Simulation summary

Calculations on orthorhombic Ta3N5 (space group Imm2) (biaxial ε∥ = +3%, (001) plane) with r²SCAN (remark: doubtful) yield an E_strain of 32.87 meV atom⁻¹.
With MACE-MPA-0 (machine-learned potential), we obtain for tetragonal Ta3W3N4 (space group P4mm) a frequency of the lowest Γ-point optical mode (negative values denote imaginary frequencies) of 46.54 cm-1.
Calculations on LiScNiF6 (space group P321) with PBE+U yield a calculated band gap on the k-point mesh, which may exceed the true gap (0 if below 0.1 eV) of 5.84 eV.
Calculations on trigonal TiReS2Te2 (space group P3m1) with rev-vdW-DF2 yield a formation energy from the elements of -0.53 eV atom⁻¹.
Calculations on Mg2CdZnS4 (space group I-42m) with GGA-PBE yield a static dielectric constant ε0 of 8.1.
Calculations on rhombohedral LuFeCrO4 (space group R3m) with GGA-PBE yield a net spin moment of 1.07 μB/atom.
With PET-OMAD-S (machine-learned potential), we obtain for HfPd2 (space group I4/mmm) (remark: without LO-TO splitting) a maximum zone-center phonon frequency (no LO-TO splitting) of 188 cm-1.
With PET-OMat-S (machine-learned potential), we obtain for hexagonal Li3Bi (space group P63/mmc) (uniaxially strained by -0.8% along [0001]) an E_strain of 0.275 meV atom⁻¹ and a σ (uniaxial, tension positive) of -0.538 GPa.
With GGA-PBEsol, we obtain for rhombohedral CsMgCl3 (space group R-3m) a calculated bandgap of 4.98 eV. When CsMgCl3 (P63/mmc) is measured, the band gap is 8.5 eV.
With EAM (force field), we obtain for monoclinic Pt2CoNi (space group P2/m) a VRH shear modulus G of 62.41 GPa, a modulus of elasticity (Hill average) of 171.2 GPa, a Poisson's ratio νH in the Hill approximation of 0.371, a longitudinal wave speed cL in a polycrystal of 4.303 km s⁻¹, a polycrystalline shear wave velocity of 1.946 km s⁻¹ and an elastic Debye temperature θD of 279.3 K.
Calculations on tetragonal K2CoPdF6 (space group P4/mmm) with GGA-PBEsol (remark: doubtful: a missing or small moment may come from starting with too little spin, or none) yield a near-Fermi-level density of states (DOS, window half-width ≈ 0.2 eV) of 0.715 states/eV per atom and a spin polarization near the Fermi level of -73.60 %.
Calculations on monoclinic NaLi2F3 (space group P21/m) with PW91 (remark: doubtful: it includes the strain energy of another functional's geometry) yield an energy difference ΔE with respect to the P2/m ordered configuration of -17.34 meV atom⁻¹.
With HSE03, we obtain for CuZnO2 (space group P-6m2) a calculated bandgap of 0.00 eV.
Calculations on β-InSe (space group P63/mmc) (pressure: 2 GPa) with GW (G0W0@PBE) yield a calculated min. direct gap of 1.082 eV. Experimentally, InSe (P63/mmc) has a band gap of 1.34 eV (as the energy of the lowest free exciton, at 17 K, by optical absorption, on a single crystal).
With GGA-PBEsol, we obtain for orthorhombic Nb3Al5 (space group Pmmm) a near-Fermi-level density of states (DOS, window half-width ≈ 0.2 eV) of 0.521 states/eV per atom.
With WC, we obtain for CuAu-ordered Ga0.5Al0.5N (space group P-4m2) (shear strain of +4.5% between the [110] and [001] directions) an E_strain of 11.14 meV atom⁻¹ and a tangential stress of 7.196 GPa.
Calculations on Y2Sc2InN5 (space group R3m) (-2.25% uniaxial strain along [0001]) with WC yield a calculated bandgap of 0.51 eV.
Calculations on BaPbH6 (space group R-3m) (at 8 GPa) with GGA-PBEsol yield a unit-cell parameter a of 6.779 Å, a c of 6.671 Å, a density ρ of 6.578 g cm⁻³, an average nearest-neighbor distance of 1.988 Å, a distance from barium to the closest atom in its first coordination shell of 2.455 Å and a maximum first-shell Ba–neighbour separation r_max of 2.551 Å.
With GGA-PBEsol, we obtain for orthorhombic MgCl2 (space group Pnnm) an elastic Debye temperature θD of 359.2 K.
With GGA-PBE, we obtain for Sc4CoP (space group P4/mcc) a net spin moment of 0.00 μB/atom.
Calculations on GeSi9 (space group I-4) (on the lattice of SnSi9) with revPBE yield a hole effective mass (harmonic mean over directions) of 0.196 m₀.
With r²SCAN, we obtain for hexagonal ordered Si0.5Ge0.5 (space group P63mc) a cell volume per atom of 21.5 Å3/atom.
With r²SCAN, we obtain for trigonal Pt2GaAl2 (space group P3m1) (lattice parameters set to Ni2GaAl2 values) a near-Fermi-level density of states (DOS, window half-width ≈ 0.2 eV) of 0.148 states/eV per atom.
With CHGNet 0.3.0+D3(BJ) (machine-learned potential), we obtain for seifertite (SiO2) (space group Pbcn) a cell volume per atom of 7.7 Å3/atom. Experimentally, SiO2 (P3221) has a volume of 13.03 Å³/atom (diffraction).
Calculations on tetragonal ordered Cd0.5Zn0.5Te (space group P-4m2) (biaxial ε∥ = -3%, (001) plane) with bond-order (force field) yield an E_strain of 8.740 meV atom⁻¹ and an average in-plane normal stress (+ tensile, − compressive) of -1.570 GPa.
Calculations on MgGeSi2O6 (space group R3) with rev-vdW-DF2 yield a conduction-band effective mass of 1.18 m₀.
Calculations on Pt2GeSi (space group P21/m) with r²SCAN (remark: doubtful: it includes the strain energy of another functional's geometry) yield a formation energy from the elements of -0.59 eV atom⁻¹.
With GGA-PBEsol, we obtain for tetragonal CsRbSnI6 (space group P42/mmc) an energy difference ΔE with respect to the F-43m ordered configuration of -0.241 meV atom⁻¹.
With r²SCAN, we obtain for trigonal ordered ZrS1.25Se0.75 (space group P3m1) a conduction-band effective mass of 0.54 m₀.
With GGA-PBEsol, we obtain for tetragonal ordered CdTe0.5S0.5 (space group P4/mmm) a cell volume per atom of 23.7 Å3/atom.
Calculations on 1T-HfS2 (space group P-3m1) (+2% uniaxial strain along [11-20]) with PBE+D3(BJ) yield a calculated min. direct gap of 1.718 eV.
With PBEsol+D3, we obtain for TlAlPAs (space group R3m) (remark: without LO-TO splitting) a maximum zone-center phonon frequency (no LO-TO splitting) of 423 cm-1.